formula, symmetry, case, functional, atomic volume [Å³ per atom], expt.
GeSi₂, Imm2, biaxially strained by +0.8% in the (001) plane, DFT-LDA, 20.4, -
Cd2Zn2Se3Te, Cm, -, r2SCAN meta-GGA, 27.1, -
CuAu-ordered GaInSb₂, -, biaxially strained by +1% in the (001) plane, PBE+D3(BJ), 32.2, -
RhAl₂, P4/mmm, -, MACE-MPA-0 (machine-learned potential), 16.8, -
ReMoS₄, P6̄m2, external pressure of 2 GPa, rev-vdW-DF2, 17.0, -
TiSnBa₂O₆, P4/mmm, Pmmm initial structure, DFT (PBE), 13.7, -
Ru₃GaC, Pm3̄m, -, DFT (PBE), 13.0, -
BaSi₂ (barium disilicide), P6/mmm, -, RPBE, 26.4, volume 26.87 Å³/atom (diffraction)
beta-gallium nitride, -, -, r2SCAN meta-GGA, 11.4, GaN (P63mc): volume 11.52 Å³/atom (diffraction)
Co₇Ru, Amm2, +2% strain applied along the [010] axis, DFT (PBE), 11.4, -
WTiZrSi₆, P2, biaxially strained by -0.75% in the (001) plane, PET-OMAD-S (machine-learned potential), 14.2, -
Zr2Ni, I4/mcm, at 4.5 GPa, PET-MAD-S 1.6 (machine-learned potential), 17.8, Zr2Ni (I4/mcm) at ambient pressure: volume 18.32 Å³/atom (diffraction)